When Ti2Sr3O7 (I4/mmm) is measured, the volume is 12.92 Å³/atom (diffraction). We ran rigid-ion Morse (force field) on Ruddlesden–Popper Ti2Sr3O7 and found that its mean atomic volume is 13.1 A^3/atom. When AlInAsP [Pmm2] (+1% uniaxial strain parallel to [100]) is calculated with PET-OMAD-S (machine-learned potential), the mean atomic volume is 24.1 A^3/atom. We ran r²SCAN on Ge3Si5 [Cmm2] (at p = 6 GPa) and found that its mean atomic volume is 19.8 A^3/atom. We ran LDA on Pb2Cd4S3Se3 [P3m1] and found that its mean atomic volume is 28.6 A^3/atom. We ran GGA-PBE on CdSiMoO6 [P312] and found that its mean atomic volume is 11.6 A^3/atom. Experimentally, PbTe (Fm-3m) has a volume of 33.61 Å³/atom (298 K, diffraction). When CsCl-type lead telluride is calculated with WC, the mean atomic volume is 29.9 A^3/atom. We ran GGA-PBE on Cd3Co2Mg2 [P63/mmc] and found that its mean atomic volume is 18.2 A^3/atom. We ran r²SCAN on Ge7Si [P3m1] ((0001) plane strained biaxially by +2%) and found that its mean atomic volume is 23.2 A^3/atom.